Computed values

AlN (Fm-3m), +1.6% biaxial strain in the (111) plane, other dimensions held / PET-MAD-S 1.6 (machine-learned potential) (remark: without LO-TO splitting) / highest Γ-point phonon frequency: 404 1/cm [lab value: AlN (F-43m): highest zone-centre phonon = 646 cm⁻¹ (film, infrared spectroscopic ellipsometry)]
cubic LaCaBaAsO6 (F-43m) / MACE-MPA-0 (machine-learned potential) (remark: without LO-TO splitting) / highest Γ-point phonon frequency: 731 1/cm
rock-salt NbN / DFT-PBEsol (remark: without LO-TO splitting) / highest Γ-point phonon frequency: 405 1/cm
MgZnO2 (R3m), -1.2% biaxial strain in the (0001) plane / DFT-PBEsol (remark: without LO-TO splitting) / highest Γ-point phonon frequency: 552 1/cm
rhombohedral AlScO3 (R3c) / MACE-MPA-0 (machine-learned potential) (remark: without LO-TO splitting) / highest Γ-point phonon frequency: 694 1/cm
trigonal ordered Cd0.5Zn0.5O (P3m1) / r²SCAN+rVV10 (remark: without LO-TO splitting) / highest Γ-point phonon frequency: 558 1/cm
cubic SnCu2Ag (F-43m) / DFT-PBEsol (remark: without LO-TO splitting) / highest Γ-point phonon frequency: 165 1/cm
CoNi2Cu (R3m) / EAM (force field) (remark: without LO-TO splitting) / highest Γ-point phonon frequency: 313 1/cm
tetragonal Hf2ScKO6 (P4/mmm) / MACE-MPA-0 (machine-learned potential) (remark: without LO-TO splitting) / highest Γ-point phonon frequency: 855 1/cm
hexagonal MgNaP (P6_3mc), +2.25% biaxial strain in the (0001) plane, other dimensions held / DFT (LDA) (remark: without LO-TO splitting) / highest Γ-point phonon frequency: 342 1/cm
hexagonal AgC12 (P6/mmm) / GFN1-xTB (tight binding) (remark: without LO-TO splitting) / highest Γ-point phonon frequency: 1496 1/cm
rhombohedral LuNaS2 (R-3m), +3.6% shear strain between [1-100] and [11-20] / PET-OMat-S (machine-learned potential) (remark: without LO-TO splitting) / highest Γ-point phonon frequency: 279 1/cm